1. inverse spinel NiMn₂O₄ (space group Imma): PBE+U volume 11.1 Å³ per atom; vs lab value: NiMn2O4 (Fd-3m): volume = 10.77 Å³/atom (diffraction)